DFT results

* CSi7 (space group No. 115), P substitutional on Si (site 2 of 4), 1 in every 28 substituted: GGA-PBEsol substitution energy E_sub 0.53 eV
* VFe5S8 (space group No. 6): SCAN+rVV10 computed Eg 0.00 eV
* Sr2TiPtO6 (space group No. 87), Ga substitutional on Pt, 1 in every 4 substituted: vdW-DF2 (remark: doubtful: the moment doesn't fit the electron count, so bands are partly filled on this k-mesh) net magnetic moment of the simulation cell (spin only) 0.552 Bohr magnetons, largest on-site spin moment 0.120 Bohr magnetons
* Mg2ScZn (space group F-43m), neutral Sc vacancy, 32-atom cell, from the pure elements: OFR2 (remark: doubtful) defect formation energy -0.35 eV
* Pd2In3 (space group No. 127): GGA-PBEsol V/N 18.9 Å^3/atom
* InBi (space group No. 10): r2SCAN meta-GGA V/N 29.9 Å^3/atom; vs measured: InBi (P4/nmm): volume = 29.88 Å³/atom (diffraction)
* Rh2ZnGe (space group No. 123), Ir substitutional on Rh, 1 in every 16 substituted: r2SCAN meta-GGA electronic density of states near the Fermi level (within about 0.4 eV) 0.392 states/eV per atom
* InAu2Sb (space group Pmmn), (100) surface, 8.7 Å film: GGA-PBEsol work function Φ 4.47 eV
* AgIn3Sb2Te2 (space group P-4m2), Bi substituting for Te, 12.5% Bi: HSE06 hybrid DFT computed E_LUMO − E_HOMO 0.000 eV
* FeSn4 (space group No. 124), (1 0 1) face, 8.5 Å thick layer: MACE-MPA-0 (machine-learned potential) surface energy per unit area 0.51 J/m²
* CrPd3Cu3, (0001) film, ca. 11 Å thick, in the ordered crystal's own setting, outermost Cr sites occupied by V: GGA-PBEsol work function Φ 4.96 eV
* Fe4Pt2Pd2Ni, (100) film, about 11 Å thick (on the ordered crystal's own axes), with Co for the outermost Pd: GGA-PBEsol magnetic moment per atom 1.65 μ_B/atom
* Na2Li2PbSb2, (10-11) film, ca. 8 Å thick, in the ordered crystal's own setting, outermost Li sites occupied by In: r2SCAN meta-GGA EA 3.69 eV
* KNCO (space group R3m), Ge substituting for N, 1 in 16: BEEF-vdW net magnetic moment of the simulation cell (spin only) 1 Bohr magnetons, largest on-site spin moment 0.254 Bohr magnetons
* BaYNO (space group No. 29), (1 0 0) face, 3.6 Å thick layer: GGA-PBEsol VBM depth below vacuum 2.56 eV
* Cs2PdTeSe (space group No. 26): HSE06 hybrid DFT G_Hill 5.50 GPa, Young's modulus (Voigt–Reuss–Hill average) 15.29 GPa, Poisson's ratio (Voigt–Reuss–Hill average) 0.389, speed of sound (longitudinal, polycrystalline) 2.375 km/s, transverse elastic wave velocity in the polycrystal 1.012 km/s, Debye temperature from elastic constants 103.4 K
* Co3Ni8 (space group No. 12), Zn substitutional on Co (next to 4 Co and 8 Ni), Zn doping level: 11.1%: r2SCAN meta-GGA a-axis lattice constant 7.854 Å, lattice parameter b 3.477 Å, length of lattice vector c 8.848 Å, average bond length at the dopant site (12 nearest neighbors) 2.495 Å, change in average atomic volume 0.534 %
* MgNb2S4 (space group No. 58), (1 0 0) face, 11.5 Å thick layer: MACE-MPA-0 (machine-learned potential) surface energy per unit area 1.23 J/m²
* PdNi3Se6 (space group No. 146), neutral Pd self-interstitial, 30-atom supercell, referenced to the pure elements: GGA-PBEsol defect formation energy 0.01 eV
* Pd5SnP (space group No. 123), Sb substitutional on Sn, 1 in every 4 substituted: r²SCAN+SOC electronic density of states near the Fermi level (within about 0.4 eV) 0.417 states/eV per atom
* BiSb3Se4Te2 (space group P1), Sn substituting for Sb (site 2 of 3), 1 in 9: DFT-LDA (remark: doubtful: it includes the strain energy of another functional's geometry) substitution energy E_sub -0.21 eV
* Nb3Se4 (space group No. 176), (0001) face, 6.9 Å thick layer: GGA-PBEsol surface energy per unit area 1.10 J/m²
* ordered Y3Ta0.5Nb0.5O7 (space group No. 5): r2SCAN meta-GGA V/N 13.3 Å^3/atom
* CaLa2Ir (space group No. 166): GGA-PBEsol a-axis lattice constant 4.136 Å, length of lattice vector c 29.02 Å, D_calc 5.911 g/cm3, average nearest-neighbor distance ⟨dNN⟩ 3.144 Å, minimum interatomic distance 2.830 Å